{"compound": "HgGa2Si6Se2", "space_group": "R-3m", "method": "r²SCAN+rVV10", "ΔHf [eV/atom]": -0.22}
{"compound": "SnNb2O5F", "space_group": "No. 25", "method": "r2SCAN", "incompressibility [GPa]": 142}
{"compound": "CaAl3(NO2)F12", "space_group": "No. 63", "method": "r²SCAN+rVV10", "theoretical E_gap [eV]": 3.91}
{"compound": "Sn2As3P", "space_group": "Imm2", "method": "r2SCAN", "volume per atom [Å³/atom]": 27.0}
{"compound": "ScHf4N4", "space_group": "No. 87", "system": "(001) face", "method": "r2SCAN", "surface energy [J/m²]": 1.65}
{"compound": "Bi2Se3", "space_group": "No. 164", "method": "HSE06+D3", "volume per atom [Å³/atom]": 27.9, "experimental value": "Bi2Se3 (R-3m): volume = 28.38 Å³/atom (diffraction)"}
{"compound": "BaPbLa2Ga2O8", "space_group": "P21", "method": "HSE06", "theoretical lowest direct bandgap [eV]": 4.94, "theoretical fundamental gap including spin–orbit effects [eV]": 4.42}
{"compound": "SrLa2C6", "space_group": "No. 4", "method": "r2SCAN", "volume per atom [Å³/atom]": 16.8}
{"compound": "NaLi2Ga9Sn3P12", "space_group": "No. 156", "system": "temperature: 300", "method": "Boltzmann equation in r²SCAN+rVV10", "average lattice thermal conductivity at room temperature from the Boltzmann transport equation with r2SCAN [W/(m·K)]": 11.08, "mean fractional phonon linewidth ⟨Γ/ω⟩ at room temperature from vdW-corrected r²SCAN [%]": 1.3, "r2SCAN BTE coherent share of κ_lat at room temperature [%]": 1.50}
{"compound": "La2Ni2I", "space_group": "No. 12", "method": "r2SCAN", "volumetric mass density [g/cm3]": 6.55, "decomposition energy ΔEd (compound minus competing phases) [meV/atom]": -67, "E_coh [eV/atom]": 4.47, "DOS(EF) [per eV per atom]": 0.54}
{"compound": "YNb3O6", "space_group": "P6322", "method": "r2SCAN", "ΔHf [eV/atom]": -3.00}
{"compound": "Pb2Ce2N2Se3", "space_group": "No. 166", "method": "HSE06", "theoretical lowest direct bandgap [eV]": 1.12}
{"compound": "BiInS3", "space_group": "No. 11", "method": "HSE06", "theoretical E_gap [eV]": 1.96, "experimental value": "BiInS3 (Pnma): band gap = 1.3 eV (film, 500 nm, optical absorption)"}
{"compound": "Lu2VReB8", "space_group": "No. 26", "system": "temperature: 300", "method": "Boltzmann equation in PET-MAD, on a structure that the potential relaxed and DFT didn't", "average κL at room temperature (MLIP, BTE) [W/(m·K)]": 17.11, "highest principal lattice thermal conductivity at room temperature from the Peierls–Boltzmann equation with a machine-learned force field [W/(m·K)]": 18.85, "smallest principal value of the MLIP-based BTE lattice thermal conductivity tensor at room temperature [W/(m·K)]": 14.73, "κph anisotropy ratio (max/min, 300 K, MLFF + BTE)": 1.28, "average isotopically pure lattice thermal conductivity at room temperature (BTE, machine-learning potential) [W/(m·K)]": 17.45, "average phonon linewidth as a percentage of frequency at room temperature from a BTE calculation with a machine learning potential (MLP) [%]": 0.72}
{"compound": "Ga2As2H2ICl", "space_group": "Pm", "method": "HSE06+D3", "volume per atom [Å³/atom]": 22.5}
{"compound": "CaGaO(BO3)", "space_group": "No. 37", "method": "r2SCAN", "ε∞": 2.71, "min. optical phonon freq. (Γ point) [cm-1]": 72, "highest Γ-point phonon frequency including LO–TO splitting [cm-1]": 1369}